* Co4IrTa (F-43m, No. 216), +1.5% biaxial strain in the (001) plane: DFT-LDA (remark: doubtful) MAE (positive for easy axis) 0.063 meV/atom, magnetocrystalline anisotropy energy density (positive for an easy axis) 0.869 MJ/m³, orbital magnetic moment μ_L of the most magnetic species 0.044 Bohr magnetons, energy relative to the unstrained structure 7.248 meV/atom, average in-plane stress (tensile positive) 6.639 GPa
* AuAgCs2Te2 (P-6m2, No. 187): HSE12 calculated minimum direct band gap 0.463 eV, hole effective mass m_h* harmonically averaged over directions 0.073 m_0
* Sc2Ba3O7 (I4/mmm, No. 139): AM05 (remark: doubtful: it includes the strain energy of another functional's geometry) formation enthalpy -2.74 eV per atom
* SnZrSe2S2 (P-4, No. 81), at 6 GPa: GGA-PBEsol calculated minimum direct band gap 0.672 eV
* NiAgCu6 (Pmm2): PET-OMat-S (machine-learned potential) G_H 43.31 GPa, Young's modulus E in the Hill approximation 117.8 GPa, highest Gamma-point phonon wavenumber of the calculated cell 261.5 cm-1, ν (Hill average) 0.360, polycrystalline P-wave velocity 4.655 km s⁻¹, S-wave velocity of the polycrystalline material 2.179 km s⁻¹
* Cr2TaBC (Pmc2_1, No. 26): MN15-L calculated VBM–CBM gap 0.00 eV
* PtSe2 (P63/mmc): HSE density of states N(E) averaged over approximately E_F ± 0.2 eV 0.405 states/eV per atom
* full-Heusler Co2FeGe: EV93 magnetization M 1.44 Bohr magnetons per atom; vs experimental value: saturation moment per atom = 1.385 μB (full-Heusler)
* Ni3RuSrO8 (R-3m, No. 166): PBEsol+DMFT largest lasting magnetic moment of any d shell in the paramagnetic regime 2.112 Bohr magnetons, maximum short-time (τ = 0) d-shell moment 2.528 Bohr magnetons
* MgHCl (P6_3/mmc, No. 194), +2.25% biaxial strain in the (11-20) plane: B3LYP calculated minimum direct band gap 4.550 eV
* ordered Cd0.6Hg0.4Se (Imm2, No. 44): r²SCAN0 calculated VBM–CBM gap 1.54 eV
* Pd5Ti3 (P4/mmm, No. 123), at 20 GPa: HSE12s+SOC V/N 13.9 A^3/atom
* Zr8SiC3 (R-3m, No. 166), on the lattice of Ti8SiC3: GGA-PBEsol density of states N(E) averaged over approximately E_F ± 0.4 eV 0.580 states/eV per atom
* ordered Mg0.5Zn0.5S0.875Se0.125 (P3m1, No. 156), -3% biaxial strain in the (10-10) plane: GGA-PBEsol V/N 20.6 A^3/atom
* Al2GaAs3 (P3m1, No. 156), +3.6% biaxial strain in the (0001) plane, other dimensions held: r²SCAN CBM effective mass 0.08 m_0
* Co4CuNi2Pt (P4mm, No. 99): MACE-MPA-0 (machine-learned potential) G_H 101.8 GPa, Young's modulus E in the Hill approximation 260.7 GPa, elastic stiffness constant C11 363.5 GPa, elastic stiffness constant C12 84.17 GPa, elastic stiffness constant C13 157.4 GPa, elastic stiffness constant C33 260.6 GPa
* BaSrLaRuO6 (F-43m): OFR2 (remark: not the ground state) V/N 15.3 A^3/atom
* NbP6O12 (R-3, No. 148): SevenNet-l3i5 (machine-learned potential) lowest q = 0 optical phonon frequency ν_opt (minus sign if imaginary) 15.33 cm-1
* NbCo2Cu3Al2 (P3m1): SevenNet-0 (machine-learned potential) lowest q = 0 optical phonon frequency ν_opt (minus sign if imaginary) 94.55 cm-1
* Nb3V3Ge2Si (P-62m, No. 189), at 5 GPa: r²SCAN density of states N(E) averaged over approximately E_F ± 0.2 eV 0.300 states/eV per atom, spin polarization near the Fermi level -24.18 %, highest spin moment of any atom 1.337 Bohr magnetons
* Pd2Ni5Mn (I4/mmm, No. 139), on the lattice of MnNi5Cu2: GGA-PBEsol mean distance to the closest neighbouring atom 2.418 Å, average distance from the Pd site to its 12 nearest neighbors 2.537 Å
* CrPtF6 (P-31c), on the lattice of CoPtF6: r²SCAN highest spin moment of any atom 2.562 Bohr magnetons
* Al3Ni5 (P3m1, No. 156), no spin: r²SCAN density of states N(E) averaged over approximately E_F ± 0.4 eV 1.175 states/eV per atom
* ordered In0.8Ga0.2N (R-3m, No. 166): r²SCAN mass per unit volume 8.276 g/cm3, mean distance to the closest neighbouring atom 2.277 Å, lattice constant a 3.237 Å, c 39.73 Å, average distance from the N site to its 6 nearest neighbors 2.292 Å